DFT results

tetragonal AlGeNd in I4₁md, #109, (001)-plane biaxial strain: +1.2% by LDA → D(E) averaged from about 0.2 eV below to about 0.2 eV above EF 4.163 states/eV per atom, spin polarisation in the vicinity of the Fermi level 92.40 %, largest single-site spin moment (m_max) 3.092 μB, strain energy per atom 3.211 meV atom⁻¹, avg. in-plane stress (+ = tension) 1.447 GPa [measured: unstrained AlGeNd (tetragonal LaPtSi type, I41md): ordered moment = 3.03 μB (for Nd, 1.5 K, single crystal neutron diffraction)]
cubic cuprous telluride by rVV10 (remark: doubtful) → D(E) averaged from about 0.2 eV below to about 0.2 eV above EF 0.075 states/eV per atom
monoclinic CoHfNi₂Si₄ in Pm, #6 by LAK → D(E) averaged from about 0.2 eV below to about 0.2 eV above EF 0.423 states/eV per atom
orthorhombic CoCuNb in Imma, #74, (001)-plane biaxial strain: +0.8% by r²SCAN → D(E) averaged from about 0.2 eV below to about 0.2 eV above EF 1.005 states/eV per atom, spin polarisation in the vicinity of the Fermi level 2.37 %, largest single-site spin moment (m_max) 1.419 μB
hexagonal CoCu in P6̄m2, #187, [112̄0] axis strained uniaxially by +0.8% by PBE → D(E) averaged from about 0.2 eV below to about 0.2 eV above EF 0.984 states/eV per atom, mean Fermi speed 3.184 10⁵ m/s, spin polarisation in the vicinity of the Fermi level -65.07 %, largest single-site spin moment (m_max) 1.609 μB
Ta2S5 in Cmmm by LDA → D(E) averaged from about 0.2 eV below to about 0.2 eV above EF 0.560 states/eV per atom
ReSSe, two-dimensional (2D) nanosheet by LDA → D(E) averaged from about 0.2 eV below to about 0.2 eV above EF 0.535 states/eV per atom
ZrW2TiSi4 in Pm, +1.5% biaxial strain in the (001) plane by r²SCAN → D(E) averaged from about 0.2 eV below to about 0.2 eV above EF 0.616 states/eV per atom
orthorhombic KPb₂ScSe₆ in Amm2, #38 by PW91 → D(E) averaged from about 0.2 eV below to about 0.2 eV above EF 0.223 states/eV per atom
monoclinic ordered Ta₀.₅Nb₀.₅Mo in P2/m, #10 by PBE → D(E) averaged from about 0.2 eV below to about 0.2 eV above EF 0.646 states/eV per atom, mean Fermi speed 6.161 10⁵ m/s
tetragonal KNb₂O₆Sc in P4/mmm, #123 by PW91 → D(E) averaged from about 0.2 eV below to about 0.2 eV above EF 0.513 states/eV per atom
cubic AuBiLi₂ in F4̄3m, #216 by PBE+D3(BJ) → D(E) averaged from about 0.2 eV below to about 0.2 eV above EF 0.127 states/eV per atom
hexagonal AsCrNi in P6̄2m, #189, strained +2.25% in shear between [112̄0] and [11̄00] by PBE → D(E) averaged from about 0.2 eV below to about 0.2 eV above EF 0.528 states/eV per atom, spin polarisation in the vicinity of the Fermi level 49.07 %, largest single-site spin moment (m_max) 2.610 μB [measured: unstrained AsCrNi (P-62m): ordered moment = 1.25 μB (powder, for Cr, neutron diffraction)]
hexagonal manganese silicide in P6₃/mmc, #194, initial structure: wurtzite by optB88-vdW → D(E) averaged from about 0.2 eV below to about 0.2 eV above EF 0.982 states/eV per atom, mean Fermi speed 2.903 10⁵ m/s, spin polarisation in the vicinity of the Fermi level -7.24 %, largest single-site spin moment (m_max) 2.036 μB [measured: MnSi (cubic B20, P213): ordered moment = 0.4 μB (for Mn, helimagnetic ordered state)]
HfB2 in P6/mmm, on the lattice of AlB2 by PBEsol → D(E) averaged from about 0.2 eV below to about 0.2 eV above EF 0.084 states/eV per atom
tetragonal NbRu₂Ti in P4/mmm, #123 by PBE → D(E) averaged from about 0.2 eV below to about 0.2 eV above EF 0.797 states/eV per atom, mean Fermi speed 3.377 10⁵ m/s, Hill-averaged shear modulus GH 85.25 GPa, Hill Young's modulus EH 227.2 GPa, c11 354.1 GPa, c12 147.0 GPa
AgInTe2 in R3m, -0.8% biaxial strain in the (11-20) plane by PBEsol → D(E) averaged from about 0.2 eV below to about 0.2 eV above EF 0.470 states/eV per atom, mean Fermi speed 6.164 10⁵ m/s, strain energy per atom 0.374 meV atom⁻¹, avg. in-plane stress (+ = tension) -0.353 GPa
rhombohedral MgO₂Pt in R3̄m, #166, fixed MgNiO₂ cell by PBE → D(E) averaged from about 0.2 eV below to about 0.2 eV above EF 0.973 states/eV per atom, mean Fermi speed 2.021 10⁵ m/s
B1 niobium(IV) carbide by LDA → D(E) averaged from about 0.2 eV below to about 0.2 eV above EF 0.352 states/eV per atom, mean Fermi speed 8.319 10⁵ m/s
orthorhombic Al₂NbTi in Cmmm, #65 by PBE → D(E) averaged from about 0.2 eV below to about 0.2 eV above EF 0.623 states/eV per atom, mean Fermi speed 4.277 10⁵ m/s
tetragonal BiO₆Pb₂Ta in P4/mmm, #123 by revTPSS → D(E) averaged from about 0.2 eV below to about 0.2 eV above EF 0.163 states/eV per atom
orthorhombic ordered Nb₀.₂₅Ta₀.₇₅ in Cmmm, #65 by PBEsol → D(E) averaged from about 0.2 eV below to about 0.2 eV above EF 1.422 states/eV per atom, mean Fermi speed 4.549 10⁵ m/s
WTaS2Se2 in P-6m2 by r²SCAN → D(E) averaged from about 0.2 eV below to about 0.2 eV above EF 0.418 states/eV per atom
NbSe2, sheet, +1% uniaxial strain along a shortest lattice vector by WC → D(E) averaged from about 0.2 eV below to about 0.2 eV above EF 0.915 states/eV per atom, strain energy per atom 0.805 meV atom⁻¹, in-plane uniaxial stress (+ tensile, − compressive) 0.775 N/m